cristobalite-type AlPO4 [I-4] by HSE => volume 16 A^3/atom; vs measured: AlPO4 (P3121): volume = 12.89 Å³/atom (diffraction)
NaZnAsO4 (sodium zinc arsenate) [I-4, no. 82], uniaxial strain ∥ [100]: -2% by DFT-LDA => volume 13 A^3/atom
Pb4SSe2Te [P2/m, no. 10], +0.8% biaxial strain parallel to (001) by GGA-PBEsol (remark: without LO-TO splitting) => top zone-centre optical mode 162 cm-1
RbHgBiCl6 (rubidium mercury bismuth chloride) [P312, no. 149] by r²SCAN => electron effective mass m* 1.12 m_e
CsYZnSe3 (cesium yttrium zinc selenide) [Cmcm, no. 63], using the CsYCdSe3 cell parameters by HSE => calculated lowest direct bandgap 3.156 eV; vs measured: unstrained CsYZnSe3 (Cmcm): band gap = 2.29 eV ((001) face, optical)
intermetallic VAu [P4/mmm, no. 123] by GGA-PBEsol (remark: without LO-TO splitting) => top zone-centre optical mode 235 cm-1
Cd3ZnS2Te2 [P3m1], at 3 GPa by Stillinger-Weber (force field) (remark: without LO-TO splitting) => top zone-centre optical mode 425 cm-1
FeBr4 (iron bromide) [Cmmm, no. 65] by rVV10 => calculated E_gap 0.0 eV
intermetallic SrMgAg5 [I-4m2, no. 119] by PET-OMAD-S (machine-learned potential) => C44 22.69 GPa, Poisson's ratio (Hill) 0.319, polycrystalline P-wave velocity 3.655 km s⁻¹, aggregate shear-wave velocity VS 1.885 km s⁻¹, ΘD (elastic) 232.1 K
intermetallic TiRh7 [Fm-3m, no. 225], +3% biaxial strain parallel to (001) by GFN1-xTB (tight binding) (remark: without LO-TO splitting) => top zone-centre optical mode 210 cm-1
Mg2CaI6 [C2/m] by DFT-LDA => formation energy -1.6 eV/atom
InAsS [P2_1/m, no. 11], under uniaxial strain of +2.4% in the [100] direction, other dimensions fixed by DFT-LDA => strain energy Es 3.361 meV/atom, uniaxial stress (tension positive) 2.018 GPa
ZrV5O3 (zirconium vanadium oxide) [P31m, no. 157], using the ZrAg5O3 cell parameters by GGA-PBEsol (remark: doubtful: the run may have ended in a false, metastable or unconverged electronic or spin state) => N(E) within ~0.2 eV of EF 1.166 states/eV per atom, spin polarization near EF 26.15 %, largest local spin magnetic moment μ_spin 0.960 μB
intermetallic CuHg3Al8 [Pm-3m, no. 221] by r²SCAN => highest Gamma-point phonon wavenumber of the calculated cell 339.6 cm-1
Ge4S6SeTe [R3m, no. 160] by rev-vdW-DF2 => N(E) within ~0.4 eV of EF 0.308 states/eV per atom
Zr8HfTiGa2 [I4/mmm] by r²SCAN => formation energy -0.2 eV/atom